{"formula": "GaAlAs2", "sg": "P-4m2", "case": "-3% biaxial strain in the (001) plane", "xc": "PET-OMAD-S (machine-learned potential)", "volume [Å³ per atom]": 22.1}
{"formula": "ScYO3", "sg": "C2/m", "xc": "PBEsol", "volume [Å³ per atom]": 13.3}
{"formula": "NaAs", "sg": "P4/mmm", "xc": "PBEsol", "volume [Å³ per atom]": 19.7}
{"formula": "KInSe2", "sg": "I-42d", "case": "-1% biaxial strain in the (001) plane", "xc": "PBEsol+D3(BJ)", "electron effective mass [electron masses]": 0.28}
{"formula": "Sn4S7Se", "sg": "R3m", "xc": "BLYP", "remark": "doubtful", "hole mass (harmonic mean over directions) [m_e]": 1.128}
{"formula": "Al5GaP6", "sg": "P31m", "case": "+0.8% biaxial strain in the (0001) plane", "xc": "PBE", "theoretical band gap [eV]": 1.72}
{"formula": "ordered Ba0.5Sr0.5TiO3", "sg": "Fm-3m", "case": "+1.5% biaxial strain in the (001) plane", "xc": "PBE", "energy relative to the unstrained cell [meV/atom]": 5.253, "mean in-plane stress, positive in tension [GPa]": 4.569}
{"formula": "ordered Si0.5Ge0.5", "sg": "P2_1/m", "case": "-2% biaxial strain in the (001) plane", "xc": "GFN1-xTB (tight binding)", "volume [Å³ per atom]": 22.5}
{"formula": "Cu", "xc": "PBEsol", "remark": "doubtful", "shear modulus (Hill average) [GPa]": 61.58, "Young's modulus (Hill average) [GPa]": 165.8, "elastic constant C11 [GPa]": 221.7, "elastic constant C12 [GPa]": 158.7, "elastic constant C44 [GPa]": 96.29, "Poisson's ratio (Hill average)": 0.346, "measured": "shear modulus 48.3 GPa (293 K, 99.9% purity), Young's modulus 117 GPa (hard temper), C11 168.4 GPa (single crystal, 300 K), C12 121.4 GPa (fcc), C44 75.3 GPa, Poisson's ratio 0.35 (298 K)"}
{"formula": "Ti2Nb3CrN6", "sg": "P3m1", "xc": "HSEsol", "magnetic moment [μB per atom]": 0.20}
{"formula": "CrAsSe4", "case": "sheet", "xc": "PBEsol", "magnetic moment [μB per atom]": 0.34}
{"formula": "ZnMnPO5", "sg": "C2/c", "xc": "PBE+U", "lattice constant a [Å]": 7.350, "lattice constant b [Å]": 8.332, "lattice constant c [Å]": 6.963, "β of the conventional cell [°]": 117.6}
{"formula": "ordered Y3Sc0.5Ga0.5N4", "sg": "C2/m", "xc": "SevenNet-l3i5 (machine-learned potential)", "shear modulus (Hill average) [GPa]": 92.40, "Young's modulus (Hill average) [GPa]": 233.6, "Poisson's ratio (Hill average)": 0.264, "longitudinal speed of sound in a polycrystal [km/s]": 7.105, "transverse speed of sound in a polycrystal [km/s]": 4.021, "elastic Debye temperature [K]": 555.0}
{"formula": "TiPdAl2", "sg": "Fm-3m", "case": "at 4.5 GPa", "xc": "r2SCAN", "remark": "doubtful", "magnetic moment [μB per atom]": 0.52}
{"formula": "BaAg2O2", "sg": "I4_1/amd", "xc": "PBEsol", "remark": "without LO-TO splitting", "highest zone-center phonon [cm⁻¹]": 526}
{"formula": "HfNi6Ge3Si3", "sg": "P-6m2", "xc": "PET-OMat-S (machine-learned potential)", "volume [Å³ per atom]": 12.9}
{"formula": "PdNiGe", "sg": "P4/nmm", "case": "+1.5% biaxial strain in the (001) plane", "xc": "PBE", "density of states within about 0.2 eV of the Fermi level [states/eV per atom]": 0.187, "energy relative to the unstrained cell [meV/atom]": 4.423, "mean in-plane stress, positive in tension [GPa]": 3.300}
{"formula": "MnP-type PdGe", "case": "+2% biaxial strain in the (010) plane", "xc": "revTPSS", "density of states within about 0.2 eV of the Fermi level [states/eV per atom]": 0.297}
{"formula": "ThRu3Si2", "sg": "P6/mmm", "case": "+2% biaxial strain in the (11-20) plane", "xc": "r2SCAN", "volume [Å³ per atom]": 16.8}
{"formula": "ZnSc2PbO6", "sg": "P-6m2", "xc": "PBE", "volume [Å³ per atom]": 13.0}
{"formula": "ordered Ga0.75Al0.25P0.5Sb0.5", "sg": "Pmm2", "xc": "PBEsol", "volume [Å³ per atom]": 24.2}
{"formula": "ordered Hf0.75Ti0.25N", "sg": "Pm-3m", "xc": "r2SCAN", "volume [Å³ per atom]": 11.1}
{"formula": "Au5HBr4", "sg": "I4/mmm", "xc": "PET-OMat-S (machine-learned potential)", "remark": "doubtful: it includes the strain energy of another functional's geometry", "formation energy [eV per atom]": -0.05}
{"formula": "RuCoNiAl6", "sg": "P3m1", "xc": "PBEsol", "density [g/cm³]": 4.585, "mean distance to the nearest neighbour [Å]": 2.436, "lattice constant a [Å]": 4.013, "lattice constant c [Å]": 9.881, "mean distance from the Al site to its first shell of neighbours [Å]": 2.660}
{"formula": "Ag", "sg": "Fm-3m", "xc": "SCAN", "remark": "doubtful", "density of states within about 0.2 eV of the Fermi level [states/eV per atom]": 0.255}
{"formula": "HfVSe4", "sg": "Cmmm", "xc": "PBEsol", "lattice constant a [Å]": 8.656, "lattice constant b [Å]": 8.778, "lattice constant c [Å]": 3.620, "density [g/cm³]": 6.584, "mean distance to the nearest neighbour [Å]": 2.502}
{"formula": "ordered NbAs0.5P0.5", "sg": "Cm", "case": "+1% uniaxial strain along [001]", "xc": "PBEsol", "lattice constant a [Å]": 11.90, "lattice constant b [Å]": 3.370, "lattice constant c [Å]": 10.22, "density [g/cm³]": 7.395, "mean distance to the nearest neighbour [Å]": 2.541, "shortest distance from As to its first shell of neighbours [Å]": 2.586}
{"formula": "ordered W0.5Mo0.5SSe", "sg": "Pm", "xc": "r2SCAN", "remark": "doubtful: it includes the strain energy of another functional's geometry", "formation energy [eV per atom]": -0.80}
{"formula": "HfSnS4", "sg": "C2/c", "xc": "PBE", "remark": "doubtful", "electron effective mass [electron masses]": 0.56}
{"formula": "Mg4TiSnO8", "sg": "P2/m", "xc": "PBEsol", "shear modulus (Hill average) [GPa]": 90.38, "Young's modulus (Hill average) [GPa]": 224.6, "Poisson's ratio (Hill average)": 0.243, "longitudinal speed of sound in a polycrystal [km/s]": 7.809, "transverse speed of sound in a polycrystal [km/s]": 4.552}
{"formula": "LuCoMnO4", "sg": "R3m", "xc": "PBE", "magnetic moment [μB per atom]": 0.98}
{"formula": "LaYSc2O6", "sg": "R32", "case": "at 2 GPa", "xc": "LDA", "theoretical smallest direct gap [eV]": 3.818}